Computed values

TiTa2Nb5C4 (P3m1) by SevenNet-l3i5 (machine-learned potential) (remark: without LO-TO splitting) -> highest phonon wavenumber at q = 0 (without LO–TO splitting) 645 cm⁻¹
GeSc2Te4 (I-4m2, No. 119) by MACE-MPA-0 (machine-learned potential) -> average volume per atom 29.6 Å^3/atom
In2Ga3P2As3 (Cm, No. 8), +0.5% biaxial strain in the (010) plane by PBEsol -> calculated band-gap energy 0.31 eV
Rb3NbTe4 (I-42m, No. 121) by MACE-MPA-0+D3(BJ) (machine-learned potential) -> E_form -0.58 eV atom⁻¹
Hf5ZrN6 (P2/m), +1% uniaxial strain along [010] by r2SCAN -> cell length a 5.539 angstrom, lattice parameter b 3.226 angstrom, c 7.814 angstrom, density ρ 12.70 g/cm^3, nearest-neighbor distance averaged over all atoms 2.243 angstrom, shortest bond length from N to its first coordination sphere 2.223 angstrom
monoclinic AlNbO4, +1.8% shear strain between [001] and [010] by PBEsol (remark: doubtful) -> harmonic average of the effective mass of holes over crystal directions 2.881 m_e
BaAl2HfO6 (P4/mmm, No. 123) by BLYP (remark: doubtful: it includes the strain energy of another functional's geometry) -> E_form -3.12 eV atom⁻¹
Ba2SrZr3O9 (Pmm2, No. 25) by MACE-MPA-0 (machine-learned potential) -> B0 145 GPa
ZrS2 (P42/nmc) by vdW-DF-cx -> average volume per atom 20.4 Å^3/atom
NbWO4 (P-6m2, No. 187) by r2SCAN+D3(BJ) (remark: doubtful: it includes the strain energy of another functional's geometry) -> E_form -2.20 eV atom⁻¹
CuBiSCl2 (Cmcm, No. 63), -3% uniaxial strain along [010] by PBE -> strain energy per atom 1.862 meV per atom, uniaxial stress σ (positive in tension) -0.783 GPa
Y2GeSnO7 (Cm, No. 8), -2.25% biaxial strain in the (010) plane by PBE -> longest center-to-vertex distance in the Ge coordination polyhedron 1.817 angstrom, strain perpendicular to the (010) plane 2.628 %
NbW2 (I4/mmm) by PBE -> density ρ 15.31 g/cm^3, nearest-neighbor distance averaged over all atoms 2.768 angstrom, cell length a 3.212 angstrom, c 9.685 angstrom, avg. NN distance at the W site (8 neighbors) 2.777 angstrom
ZnIn2Se4 (Aem2, No. 39) by TPSS -> calculated band-gap energy 1.10 eV; vs experimental value: ZnIn2Se4 (I-4): band gap 1.82 eV
LaRu3Si2 (P6/mmm, No. 191), at 8 GPa by PBE -> near-Fermi-level density of states (DOS, window half-width ≈ 0.2 eV) 0.886 states/eV per atom
Cs4PtPdF12 (R-3m, No. 166) by PBE -> E_form -2.18 eV atom⁻¹
ScIn2AlO6 (P-6m2) by MACE-MPA-0 (machine-learned potential) -> B0 159 GPa
WS2, free-standing 2D crystal, +2% biaxial strain in its plane by PBE (remark: without LO-TO splitting) -> highest phonon wavenumber at q = 0 (without LO–TO splitting) 416 cm⁻¹
ThAu2 (P6/mmm, No. 191), at 3 GPa by AM05 -> near-Fermi-level density of states (DOS, window half-width ≈ 0.2 eV) 0.585 states/eV per atom, average vF 5.091 10⁵ m/s
Ge4SSe2Te (Pm, No. 6), +1% biaxial strain in the (001) plane by rev-vdW-DF2 -> average volume per atom 24.6 Å^3/atom
HgCdCl4, free-standing 2D crystal by HSE06 -> ionization potential 8.52 eV
Sc4IrPtGa2 (R-3m, No. 166), +1.6% biaxial strain in the (0001) plane by PBEsol -> near-Fermi-level density of states (DOS, window half-width ≈ 0.2 eV) 0.497 states/eV per atom, strain energy per atom 5.672 meV per atom, average in-plane stress (tensile positive) 3.440 GPa
Ga3Al3PAs5 (P3m1, No. 156) by PET-OMat-S+D3(BJ) (machine-learned potential) -> polycrystalline shear modulus in the Voigt-Reuss-Hill approximation 41.20 GPa, Hill Young's modulus EH 103.8 GPa, elastic stiffness constant C11 134.8 GPa, elastic stiffness constant C12 45.17 GPa, elastic stiffness constant C13 36.00 GPa, elastic stiffness constant C33 144.1 GPa
SnSb2O6 (R3, No. 146), +1.5% uniaxial strain along [11-20] by r2SCAN+rVV10 -> electron effective mass 1.18 m_e